Simulation summary

formula & symmetry & case & functional & remark & WF [eV] & measured \\
\hline
KCrS2 & R-3m & (11-20) surface, 5.4 Å film & GGA-PBEsol & - & 3.17 & - \\
(110)-oriented AlCuNi surface & No. 107 & 8.2 Å film & r²SCAN & - & 4.90 & - \\
(110)-oriented ordered Hf₀.₅Zr₀.₅N surface & No. 123 & 4.5 Å film & optB88-vdW & - & 2.99 & - \\
(112̄0)-oriented CoNiPd surface & No. 156 & 5.3 Å film & GGA-PBE & - & 4.50 & - \\
Ru & Fm-3m & (001) surface, 9.4 Å film & GGA-PBEsol & - & 4.99 & Ru (P63/mmc): work function 5.52 eV ((001) face) \\
nickel monoaluminide (NiAl) & - & (110)-oriented film, about 14 Å thick, with Pt for the outermost Al & GGA-PBE & - & 5.16 & - \\
(101)-oriented CoSc₂ surface & No. 140 & 8.4 Å film & GGA-PBE & - & 3.41 & - \\
(001)-oriented NaCl-type lanthanum arsenide surface & - & 6.1 Å film & GGA-PBEsol & - & 3.64 & - \\
(001)-oriented MnP-type nickel germanide surface & - & 8.8 Å film & GGA-PBE & - & 4.49 & - \\
(111)-oriented L12 TiZn₃ surface & No. 221 & 6.7 Å film & GGA-PBEsol & - & 4.01 & - \\
(001)-oriented face-centered cubic palladium surface & - & 9.8 Å film & GGA-PBEsol & - & 5.22 & Pd (Fm-3m): work function 4.98 eV (average value) \\
(110)-oriented CoMnNi₂ surface & No. 47 & 5.9 Å film & DFT-LDA & not the ground state & 5.32 & - \\
(112̄0)-oriented CNTa₂ surface & No. 156 & 8.1 Å film & GGA-PBEsol & - & 4.17 & - \\
(100)-oriented Al₂Mg surface & No. 63 & 8.3 Å film & GGA-PBE & - & 4.06 & - \\
(110)-oriented Heusler MnNi₂Sb surface & No. 225 & 6.3 Å film & r²SCAN & - & 4.53 & - \\
HfS₂Se₂Sn & No. 10 & 2D slab, 3 layers & PBE+D3(BJ) & - & 5.92 & - \\
(100)-oriented AlIn₆ surface & No. 12 & 17.5 Å film & GGA-PBE & - & 3.87 & - \\
BiSbTe3 & - & Pb substituting for Sb in a sheet, 1 in 4 & GGA-PBE & - & 5.11 & - \\
(110)-oriented ordered Ta₀.₅Nb₀.₅C surface & No. 123 & 6.7 Å film & rev-vdW-DF2 & - & 3.90 & - \\
(001)-oriented G-phase Al₁₂Mn surface & - & 11.1 Å film & r²SCAN & - & 4.02 & - \\
MoFe2B4 & Immm & (001) surface, 18.8 Å film & r²SCAN & doubtful & 4.37 & - \\
niobium disilicide (NbSi₂) & - & (0001)-oriented film, about 9 Å thick & GGA-PBEsol & - & 4.05 & - \\
IrCo5 & Cmmm & (010) surface, 15.8 Å film & GGA-PBEsol & - & 4.73 & - \\
(112̄0)-oriented Pb₃Si₃Sn₂ surface & No. 156 & 4.4 Å film & GGA-PBEsol & - & 4.02 & - \\
ZrTiSn2Se8 & P2/m & sheet, 1 layer & PBE+D3(BJ) & - & 5.66 & - \\
(112̄0)-oriented WC-type molybdenum phosphide surface & - & 6.5 Å film & optB86b-vdW & - & 4.76 & - \\
Hf4S3Te3Se2 & - & sheet & GGA-PBEsol & - & 5.03 & - \\
graphite (carbon) & No. 194 & 2D slab, 3 layers & GGA-PBEsol & doubtful & 4.38 & C (graphene, P63/mmc): work function 4.31 eV (monolayer, film, 300 K, scanning Kelvin probe microscopy with gold-calibrated tip) \\
Ge₂SiTe₂Zn & No. 160 & 2D slab, 1 layer & PBE+D3(BJ) & doubtful & 5.48 & - \\
(100)-oriented CMo₂N₃Ti₂ surface & No. 44 & 5.7 Å film & GGA-PBEsol & - & 3.78 & - \\
ZrPtSi & Pnma & (001) surface, 15.1 Å film & GGA-PBEsol & - & 3.97 & - \\
CoFe & - & (110)-oriented film, about 10 Å thick, with Ru for the outermost Co & WC & - & 5.11 & - \\